| formula | space group | system | theory | remark | result | experimental value |
|---|---|---|---|---|---|---|
| Pb$_2$TiSnO$_6$ | I4mm | - | MACE-MPA-0 (machine-learned potential) | without LO-TO splitting | highest-frequency Γ mode without LO–TO splitting 724 cm^-1 | - |
| Ag2HgI4 | I-4 | -1.2% biaxial strain in the (001) plane | GFN1-xTB (tight binding) | - | energy difference ΔE with respect to the unstrained lattice 0.796 meV per atom; average in-plane normal stress (+ tensile, − compressive) -0.292 GPa | - |
| HfZr$_3$N$_4$ | Cmmm | - | PET-OMat-S (machine-learned potential) | - | volume 12.0 Å³ per atom | - |
| NiCo5Pd2 | P3m1 | +1.5% biaxial strain in the (0001) plane | EAM (force field) | - | volume 12.4 Å³ per atom | - |
| Ti$_2$Ni | Fd$\bar{3}$m | +1.2% [001] uniaxial strain | PBEsol | - | volume 14.4 Å³ per atom | unstrained Ti2Ni (Fd-3m): volume = 14.94 Å³/atom (diffraction) |
| Fe$_3$O$_4$ | F$\bar{4}$3m | - | PBE | - | mass density 5.072 g/cc; mean nearest-neighbour distance 1.956 Å; unit cell dimension a 8.464 Å; average distance from the Fe site to its first coordination shell 2.032 Å | a = 8.394 Å (diffraction); Fe3O4 (Fd-3m): density = 5.2 g/cm³ (293 K) |
| CuAu-ordered InGaP$_2$ | - | +1.5% [110] uniaxial strain | GFN1-xTB (tight binding) | without LO-TO splitting | highest-frequency Γ mode without LO–TO splitting 333 cm^-1 | unstrained InGaP2 (alloy, F-43m): highest zone-centre phonon = 372 cm⁻¹ (infrared transmission) |
| TiCo$_2$Al | P4/mmm | -1.6% [001] uniaxial strain | PBE | - | average DOS within approximately ±0.2 eV of the Fermi level 0.645 states/eV per atom; average Fermi velocity 3.032 10⁵ m/s | - |
| LaSbSc2O6 | R32 | at 8 GPa | r2SCAN | - | unit cell dimension a 5.662 Å; lattice constant c 13.53 Å; mass density 5.921 g/cc; mean nearest-neighbour distance 2.101 Å; minimum first-shell distance around Sc 2.045 Å; longest Sc–X distance (X = first-shell neighbor) 2.091 Å | - |
| 1T-HfS$_2$ | P$\bar{3}$m1 | - | r2SCAN+rVV10 | - | volume 22.2 Å³ per atom | - |
| B$_4$SbAs$_3$ | P$\bar{4}$3m | - | PET-MAD-S 1.6 (machine-learned potential) | - | bulk elastic modulus 123 GPa | - |
| hexagonal GeSb4Te7 | P-3m1 | +1% biaxial strain in the (0001) plane | rVV10 | - | lattice strain perpendicular to the (0001) planes -1.063 % | - |
| Ni$_4$AuCuSn$_2$ | R$\bar{3}$m | - | PET-OMat-S (machine-learned potential) | - | formation energy per atom -0.12 eV atom⁻¹ | - |
| PHF$_2$ | P2$_1$2$_1$2$_1$ | - | rev-vdW-DF2 | - | volume 13.4 Å³ per atom | - |
| Ga$_6$N$_5$P | Cm | (001) biaxial strain, ε$_∥$ = +3%, ε$_⊥$ = 0 | PBE | - | mean nearest-neighbour distance 2.038 Å; minimum first-shell distance around N 1.995 Å; longest N–X distance (X = first-shell neighbor) 2.097 Å | - |
| WMoB$_4$ | P$\bar{6}$m2 | - | PBE | - | average DOS within approximately ±0.4 eV of the Fermi level 0.287 states/eV per atom | - |
| In$_2$O | Pn$\bar{3}$m | - | PBE+D3+SOC | - | average DOS within approximately ±0.2 eV of the Fermi level 0.552 states/eV per atom | - |
| AlBN$_2$ | P3m1 | at 8 gigapascals | PBEsol+D3(BJ) | - | orientationally averaged effective hole mass (harmonic average) 0.845 mₑ | - |
| PtNi2 | Immm | -2% uniaxial strain along [100] | optB86b-vdW | - | average DOS within approximately ±0.2 eV of the Fermi level 1.527 states/eV per atom; average Fermi velocity 2.674 10⁵ m/s; degree of spin polarisation around E$_F$ -66.76 %; largest single-site spin moment (m$_{max}$) 0.664 μ_B | - |
| TlO$_4$Cl | F$\bar{4}$3m | biaxially strained by +1.5% in the (001) plane | PBE | - | volume 20.1 Å³ per atom | unstrained TlO4Cl (F-43m): volume = 18.36 Å³/atom (diffraction) |
| Ge$_3$Si$_{11}$ | Imm2 | -1.5% [100] uniaxial strain | GFN1-xTB (tight binding) | doubtful: the gap is so narrow that the bands may be inverted | orientationally averaged effective hole mass (harmonic average) 0.277 mₑ | - |
| Pb$_5$Ge$_{11}$ | P3m1 | lattice parameters set to Sn$_5$Ge$_{11}$ values | r2SCAN | - | average DOS within approximately ±0.4 eV of the Fermi level 0.159 states/eV per atom | - |
| NaAsF$_4$ | R$\bar{3}$m | - | PET-MAD-S 1.6 (machine-learned potential) | - | bulk elastic modulus 66 GPa | - |
| cubic CsPbBr3 | Pm-3m | - | PBE0@PBE | - | calculated minimum direct band gap 3.015 eV | - |
| GeSb2Se2Te2 | - | sheet, -0.75% biaxial strain in its plane | HSE06@PBE | doubtful | ionisation energy 5.86 eV | - |
| PbSiCSn | P3m1 | at 1.5 gigapascals | rev-vdW-DF2 | - | unit cell dimension a 3.332 Å; lattice constant c 26.12 Å; mass density 7.259 g/cc; mean nearest-neighbour distance 2.325 Å; minimum first-shell distance around Sn 2.128 Å; longest Sn–X distance (X = first-shell neighbor) 3.596 Å | - |
| Sc$_2$YAl$_3$O$_9$ | Cmmm | - | MACE-MPA-0 (machine-learned potential) | - | formation energy per atom -3.12 eV atom⁻¹ | - |
| Nb$_2$TiVSe$_8$ | C2/m | - | HSEsol | - | calculated VBM–CBM gap 0.00 eV | - |
| TaMoS$_2$Se$_2$ | - | nanosheet | MS2 | - | average DOS within approximately ±0.2 eV of the Fermi level 0.464 states/eV per atom | - |
| tetragonal Er-Fe-Al compound ErFe8Al4 | I4/mmm | - | PBE | - | unit cell dimension a 8.468 Å; lattice constant c 4.935 Å | - |
| BaAl2TiO6 | R32 | - | MACE-MPA-0+D3(BJ) (machine-learned potential) | - | volume 10.9 Å³ per atom | - |
| NiAg$_3$ | P4/mmm | -1.5% strain along [110], no Poisson relaxation | LAK | - | average Fermi velocity 6.183 10⁵ m/s | - |